{"formula": "F4K2OTe", "sg": "Cmcm", "xc": "r2SCAN meta-GGA", "first-shell Te bond distance (max.) [angstrom]": 1.795}
{"formula": "Ba3O9Ti2Zr", "sg": "P4mm", "case": "uniaxially strained by +1% along [001]", "xc": "rigid-ion Morse (force field)", "remark": "doubtful", "total energy per atom referenced to zero strain [meV atom⁻¹]": 0.864, "uniaxial stress σ (positive in tension) [GPa]": 2.024}
{"formula": "Al7Co3Ti6", "sg": "Pmm2", "case": "under 10 GPa", "xc": "WC", "magnetization M [μ_B/atom]": 0.00}
{"formula": "Cu2S", "sg": "R-3m", "xc": "GGA-PBE", "calculated minimum vertical band gap [eV]": 0.789, "measured": "Cu2S (γ): smallest direct gap = 1.7 eV (film, 300 K, transmission and reflection)"}
{"formula": "CaO6PbV2", "sg": "Amm2", "xc": "PBE+U", "average volume per atom [A^3/atom]": 13.4}
{"formula": "MgO6Sn5", "sg": "P4mm", "xc": "r²SCAN+rVV10", "E_f [eV atom⁻¹]": -1.62}
{"formula": "PtNiSi2", "sg": "Pmn21", "xc": "GGA-PBE", "average volume per atom [A^3/atom]": 13.9}
{"formula": "FePtNi", "sg": "P3m1", "case": "-1% biaxial strain in the (0001) plane", "xc": "GGA-PBEsol", "density of states within about 0.2 eV of the Fermi energy [states/eV per atom]": 0.847, "mean magnitude of the group velocity on the Fermi surface [10⁵ m/s]": 4.134, "near-EF spin polarization [%]": -57.35, "maximum site-projected spin moment [Bohr magnetons]": 2.820}
{"formula": "BiCu2Sb", "sg": "P-6m2", "case": "ε_biax = -1% in the (0001) plane", "xc": "GGA-PBE", "remark": "doubtful", "εzz (z normal to the (0001) plane) [%]": 1.096}
{"formula": "CaO6Sn2Sr", "sg": "P4/mmm", "xc": "HSE06@PBE", "calculated electronic band gap [eV]": 2.90}
{"formula": "Ti7C3N4", "sg": "I4mm", "case": "+1% biaxial strain in the (001) plane", "xc": "GGA-PBEsol", "density of states within about 0.4 eV of the Fermi energy [states/eV per atom]": 0.325, "total energy per atom referenced to zero strain [meV atom⁻¹]": 3.792, "average in-plane stress (tensile positive) [GPa]": 6.313}
{"formula": "GeSe4Sn", "sg": "P-3m1", "xc": "vdW-DF-C09", "average volume per atom [A^3/atom]": 24.3}
{"formula": "PbSn2Se3", "sg": "P-3m1", "case": "-4.5% uniaxial strain along [0001]", "xc": "SevenNet-l3i5 (machine-learned potential)", "total energy per atom referenced to zero strain [meV atom⁻¹]": 5.917, "uniaxial stress σ (positive in tension) [GPa]": -1.413}
{"formula": "Ba2GaFeO4F2", "sg": "I4/mmm", "xc": "r2SCAN meta-GGA", "magnetization M [μ_B/atom]": 0.50}
{"formula": "MnCoB8", "sg": "P2/m", "case": "+1.5% biaxial strain in the (001) plane", "xc": "GGA-PBE", "average volume per atom [A^3/atom]": 7.4}
{"formula": "B8 FeO", "xc": "GGA-PBEsol", "density of states within about 0.2 eV of the Fermi energy [states/eV per atom]": 0.785, "mean magnitude of the group velocity on the Fermi surface [10⁵ m/s]": 1.882, "maximum site-projected spin moment [Bohr magnetons]": 3.346, "measured": "FeO (Fm-3m): ordered moment = 4.03 μB (for Fe, for the composition Fe₀.₉₉O, at 8 K, by neutron diffraction, on a powder)"}
{"formula": "AlB2InN4", "sg": "P3m1", "xc": "GGA-PBE", "remark": "without LO-TO splitting", "ω_max(Γ) [cm⁻¹]": 1126}
{"formula": "ClCu4I3", "sg": "Cm", "case": "under +1.8% shear between [001] and [010]", "xc": "GFN1-xTB (tight binding)", "calculated electronic band gap [eV]": 2.22}
{"formula": "Fe5Mn", "sg": "P-3m1", "case": "ε_biax = -1.5% in the (0001) plane", "xc": "DFT-LDA", "density of states within about 0.2 eV of the Fermi energy [states/eV per atom]": 1.283, "near-EF spin polarization [%]": 44.91, "maximum site-projected spin moment [Bohr magnetons]": 2.000}
{"formula": "AgInTe2", "sg": "P-4m2", "case": "under 1 GPa", "xc": "PET-MAD-S 1.6 (machine-learned potential)", "remark": "without LO-TO splitting", "ω_max(Γ) [cm⁻¹]": 177, "measured": "AgInTe2 (I-42d) at ambient pressure: highest zone-centre phonon = 168 cm⁻¹ (far-infrared reflectivity)"}
{"formula": "NbSi2Ti", "sg": "R-3m", "xc": "LAK", "average volume per atom [A^3/atom]": 17.0}
{"formula": "ILiO3", "sg": "P63", "case": "uniaxially strained by +1% along [0001]", "xc": "DFT-LDA", "total energy per atom referenced to zero strain [meV atom⁻¹]": 0.222, "uniaxial stress σ (positive in tension) [GPa]": 0.643}
{"formula": "Pt", "sg": "Fm-3m", "xc": "GGA-PBEsol", "average volume per atom [A^3/atom]": 15.0, "measured": "volume = 15.09 Å³/atom (diffraction)"}
{"formula": "S2SeSn3", "sg": "C2/m", "case": "uniaxially strained by +1% along [001]", "xc": "HSE06@PBE", "calculated minimum vertical band gap [eV]": 0.572}
{"formula": "S5Se3Sn4", "sg": "P3m1", "case": "ε_biax = +1.6% in the (0001) plane", "xc": "PBE+D3(BJ)", "electron band mass [m0]": 0.33}
{"formula": "CoNiRu2Si8", "sg": "Cm", "case": "+2% strain along [010], no Poisson relaxation", "xc": "PET-OMat-S (machine-learned potential)", "total energy per atom referenced to zero strain [meV atom⁻¹]": 4.052, "uniaxial stress σ (positive in tension) [GPa]": 4.627}
{"formula": "LuO4P", "sg": "P6422", "xc": "MACE-MPA-0 (machine-learned potential)", "relative total energy (P6222 phase taken as zero) [meV atom⁻¹]": 0.00}
{"formula": "Ge", "case": "free-standing 2D crystal", "xc": "r2SCAN meta-GGA", "density of states within about 0.2 eV of the Fermi energy [states/eV per atom]": 0.102}
{"formula": "CdO2Zn", "sg": "P-4m2", "xc": "PET-MAD-S 1.6 (machine-learned potential)", "average volume per atom [A^3/atom]": 13.8}
{"formula": "InS", "sg": "Fm-3m", "case": "in the InSe lattice", "xc": "MACE-MPA-0 (machine-learned potential)", "arithmetic mean of the Voigt and Reuss shear moduli [GPa]": 16.24, "VRH-averaged elastic modulus E [GPa]": 43.09, "elastic constant C11 [GPa]": 62.16, "elastic constant C12 [GPa]": 31.07, "elastic constant C44 [GPa]": 16.72}
{"formula": "Al3AsP2", "sg": "Imm2", "xc": "GFN1-xTB (tight binding)", "lowest zone-center optical phonon frequency (negative if imaginary) [cm⁻¹]": 88.24}
{"formula": "IrRu", "sg": "P-6m2", "case": "ε_biax = +1% in the (10-10) plane", "xc": "PET-OMat-S (machine-learned potential)", "average volume per atom [A^3/atom]": 14.3}